When In2HfI6 (P21/c) is calculated with r²SCAN+rVV10, the energy to give off solid I is 1.09 eV per atom and the mass that the first step gives off as I is 56.4 %.

When Mn2IrPt (I4/mmm) is calculated with DFT (r2SCAN), the energy of formation is -0.56 eV/atom.

We ran r²SCAN+U on KLa₂FeO₄ (P3̄m1, trigonal) and found that its calculated band gap is 0.97 eV.

We ran PBEsol+DMFT at 600 K with a fixed double counting, paramagnetic on Mn₂P₃ (Pcca, orthorhombic) (double counting: fixed, kelvin: 600) and found that its paramagnet's gap by DMFT is 0.0 eV, its mass enhancement by DMFT is 3.2, its electronic heat capacity coefficient γ by DMFT, per formula unit is 36.6 mJ/(mol K²), its paramagnet's largest lasting local moment along one axis by DMFT is 1.3 μB and its largest instantaneous local moment along one axis by DMFT is 2.21 μB.

We ran hybrid DFT (HSE06) on Lu₂BiO (P4/nmm, tetragonal) and found that its volume is 21.0 Å³/atom.

We ran DFT-PBEsol on IrO₂ (P4₂/mnm, tetragonal) and found that its volume is 10.5 Å³/atom. When it is measured, the volume is 10.68 Å³/atom (diffraction).

We ran DFT-PBEsol on Na₂CdO₂ (C2/c, monoclinic) and found that its energy of formation is -1.21 eV/atom.

When Sr2ScOsO6 (C2/m) is calculated with DFT (r2SCAN), the density is 6.59 g/cm³, the energy above competing phases is -100 meV/atom and the cohesive energy is 6.07 eV/atom.

We ran r²SCAN+U on K₃V₃O₈ (P3̄m1, trigonal) and found that its calculated least direct gap is 1.43 eV.

We ran DFT (r2SCAN) on KLiZnTe₂ (I4̄m2, tetragonal) and found that its volume is 28.7 Å³/atom.

When Rb₂AgNiF₆ (Fm3̄m, cubic) is calculated with DFT (r2SCAN), the calculated band gap is 0.00 eV.

We ran RPBE against the same mixture on ZnB₂O₄ (I4̄, tetragonal) (compare: mixture) and found that its energy in RPBE above the mixture of its competing phases is 71 meV per atom.

When Cs₂Mn₃S₄ (Ibam, orthorhombic) is calculated with hybrid DFT (HSE06), the largest atomic moment is 4.30 μB, the magnetisation is 0.00 T and the lead of parallel spins over the best other order is -181 meV per magnetic atom.

We ran DFT-PBE on Rb₃NaBe₂F₈ (P3̄m1, trigonal) and found that its energy of formation is -3.04 eV/atom.

We ran DFT (r2SCAN) on Ta₂V₃Si (P6₃/mmc, hexagonal) and found that its bulk modulus is 207 GPa.

When K3Ag3P2 (R-3m) is calculated with DFT-PBE, the net moment is 0.00 μB/atom.

We ran HSEsol on NaTm₂AgTe₄ (C2/m, monoclinic) and found that its density is 7.10 g/cm³ and its energy above competing phases is 44 meV/atom.

We ran DD-r²SCANH on Si₃O₄F₄ (I4/mcm, tetragonal) and found that its excess of the least direct gap over the band gap by DD-r2SCANH is 0.08 eV.

We ran DFT (r2SCAN) on Bi₂GeO₅ (Cmc2₁, orthorhombic) and found that its electronic permittivity by r2SCAN is 4.83.

We ran DFT (r2SCAN) on rutile TiO2 (P42/mnm) and found that its density is 4.25 g/cm³, its energy above competing phases is 14 meV/atom and its cohesive energy is 6.77 eV/atom. Experimentally, it has a density of 4.24 g/cm³ (rutile, specific gravity of mineral) and a cohesive energy of 458 kcal/mol (rutile).

When MgBe₂N₂ (P3̄m1, trigonal) is calculated with hybrid DFT (HSE06), the calculated least direct gap is 6.63 eV, the density is 3.11 g/cm³ and the energy above competing phases is -96 meV/atom.

We ran DFT (r2SCAN) on ZnCr2S4 (Imma) and found that its energy of formation is -1.01 eV/atom.

We ran DFT-PBE on Mn3N2 (P63/mmc) and found that its largest atomic moment is 2.50 μB, its magnetisation is 0.00 T, its size of the spin polarisation at Fermi level is 0.0 % and its lead of parallel spins over the best other order is -146 meV per magnetic atom. When Mn3N2 (I4/mmm) is measured, the ordered moment is 3.4 μB (for Mn, 11 K, neutron powder diffraction).

When C14 Laves phase TiFe₂ (no spin) is calculated with DFT (r2SCAN), the volume is 11.9 Å³/atom. In experiments on TiFe2 (P63/mmc), the volume is 13.00 Å³/atom (diffraction).

When MgPtSn (F-43m) is calculated with DFT-PBE, the density is 8.74 g/cm³, the energy above competing phases is -24 meV/atom, the cohesive energy is 4.07 eV/atom and the states at Fermi level is 0.44 per eV per atom.

We ran r²SCAN+D3 on α-TiNBr (Pmmn) and found that its calculated band gap is 0.90 eV.

We ran r²SCAN+U+rVV10 on Gd2MnFeO6 (P21/c) (remark: the magnetic order is undecided) and found that its largest atomic moment is 6.86 μB, its magnetisation is 0.00 T and its lead of parallel spins over the best other order is -48 meV per magnetic atom.

When LaMn₃Rh₄O₁₂ (Im3̄, cubic) is calculated with r²SCAN+U, the largest atomic moment is 3.38 μB, the magnetisation is 0.00 T and the lead of parallel spins over the best other order is -10 meV per magnetic atom.

We ran r²SCAN+U on Cs₃NiO₂(CO₃) (P1̄, triclinic) and found that its volume is 22.0 Å³/atom.

When KNaGe2H6 (Cm) is calculated with DFT (r2SCAN), the volume is 16.1 Å³/atom.

When Cs₂NaYBi₂ (P4̄m2, tetragonal) is calculated with r²SCAN+rVV10, the net moment is 0.00 μB/atom.

We ran hybrid DFT (HSE06) on NaSbF₆ (Fm3̄m, cubic) and found that its net moment is 0.00 μB/atom.